Calculated properties

## Pb$_{3}$SiGe$_{4}$ (space group R3m, No. 160), on the lattice of Sn3SiGe4
HSE results
theoretical band gap: 0.00 eV

## YMn2Ga2C (space group P4/mmm, No. 123), -3% strain along the [100] axis, no transverse cell relaxation
HSE results
theoretical band gap: 0.00 eV

## B4 magnesium selenide
HSE12 results
theoretical band gap: 3.98 eV
lab value: MgSe (zinc blende, F-43m): band gap 4.05 eV (300 K)

## ZnGa$_{2}$GeN$_{4}$ (space group I$\bar{4}$2m, No. 121)
HSE results
theoretical band gap: 3.03 eV
lab value: ZnGa2GeN4 (alloy, P63mc): band gap 3.02 eV

## HfZrSi$_{2}$O$_{8}$ (space group I$\bar{4}$, No. 82)
HSE results
theoretical band gap: 6.10 eV

## LiBaGaSb$_{2}$ (space group I$\bar{4}$m2, No. 119)
B3PW91 results
theoretical band gap: 0.52 eV

## Al$_{2}$Si$_{2}$S$_{5}$O (space group Cm, No. 8)
HSE results
theoretical band gap: 2.89 eV

## Rh$_{2}$ZnAl (space group Fm$\bar{3}$m, No. 225)
HSE results
theoretical band gap: 0.00 eV

## Pb2SrS3 (space group Immm), on the lattice of Ba2SrS3
HSE results
theoretical band gap: 2.24 eV

## K$_{2}$CaHfS$_{4}$ (space group P2/m, No. 10)
vdW-DF2 results
theoretical band gap: 1.25 eV

## RbAlPH (space group P6$_{3}$mc, No. 186), -3% biaxial strain in the (0001) plane
TASK results
theoretical band gap: 3.21 eV

## Li$_{4}$HF$_{3}$ (space group Pm$\bar{3}$m, No. 221), +0.75% shear strain between [110] and [001]
DD-r2SCANH results
theoretical band gap: 11.49 eV

## Zr$_{5}$Ru$_{3}$ (space group P4/mmm, No. 123)
HSE results
theoretical band gap: 0.00 eV

## ZrTe (zirconium monotelluride) (space group P4/nmm, No. 129), +2.4% biaxial strain in the (001) plane, other dimensions held
LDA results
theoretical band gap: 0.00 eV

## La$_{2}$Ag$_{2}$SbP (space group P$\bar{6}$m2, No. 187)
HISS results
theoretical band gap: 0.00 eV

## ilmenite-type LN (space group R$\bar{3}$, No. 148), -1% biaxial strain in the (11-20) plane
PBEsol+DMFT results
theoretical band gap: 5.07 eV
lab value: unstrained LiNbO3 (trigonal, R3c): band gap 4.0 eV

## AgZn$_{2}$Ga (space group R3m, No. 160)
SOGGA results
theoretical band gap: 0.00 eV

## Li$_{2}$GeSiS$_{4}$ (space group Fmm2, No. 42)
HISS+SOC results
theoretical band gap: 2.46 eV

## IrNiCu (space group I4mm), at 10 GPa
r²SCAN results
theoretical band gap: 0.00 eV

## ordered In$_{0.5}$Al$_{0.5}$N (space group P3m1, No. 156)
DD-PBE0 results
theoretical band gap: 2.08 eV
lab value: In0.5Al0.5N (alloy, wurtzite, P63mc): optical gap 2.56 eV (film, sputtered on sapphire, degenerate n-type 10^20-10^21 cm-3, Burstein-Moss shifted)

## LuAlO$_{3}$ (LuAP) (space group Pmc2$_{1}$, No. 26)
HSE results
theoretical band gap: 5.98 eV

## Zr$_{2}$PdN (space group R$\bar{3}$m, No. 166), on the lattice of Ti2PdN
r2SCAN+rVV10 results
theoretical band gap: 0.00 eV

## HfTaNbC$_{2}$ (space group Imm2, No. 44), +2% biaxial strain in the (001) plane
HSE results
theoretical band gap: 0.00 eV

## Mg$_{3}$V$_{2}$O$_{8}$ (magnesium orthovanadate) (space group Cmce, No. 64), +1.2% uniaxial strain along [001]
HSE results
theoretical band gap: 4.95 eV
lab value: unstrained Mg3V2O8 (Cmce): optical gap 3.85 eV (fundamental absorption boundary, optical absorption)

## Cu2InAuSn2 (space group P-4m2)
HISS+SOC results
theoretical band gap: 0.00 eV

## PbHgS$_{2}$ (space group P2$_{1}$/m, No. 11), on the lattice of PbSnS2
r2SCAN+rVV10+SOC results
theoretical band gap: 0.53 eV

## CuHg$_{2}$BS$_{4}$ (space group I$\bar{4}$, No. 82)
HSE results
theoretical band gap: 1.33 eV

## MoRu (space group Pmma, No. 51)
LDA (VWN) results
theoretical band gap: 0.00 eV
lab value: Mo0.5Ru0.5 (alloy): band gap 0 eV (a metal, no gap)

## CdSnSb2 (space group I-42d), +1.2% biaxial strain in the (100) plane
N12-SX results
theoretical band gap: 0.00 eV

## ordered Cd$_{0.2}$Zn$_{0.8}$Te (space group P3m1, No. 156), +1% biaxial strain in the (0001) plane
r²SCAN results
theoretical band gap: 1.40 eV

## Cs$_{2}$RbI$_{3}$ (space group P$\bar{3}$m1, No. 164), on the lattice of Cs2RbBr3
sX-LDA results
theoretical band gap: 4.63 eV

## ordered Sc$_{0.5}$Al$_{0.5}$N (space group R3m, No. 160)
LAK results
theoretical band gap: 3.36 eV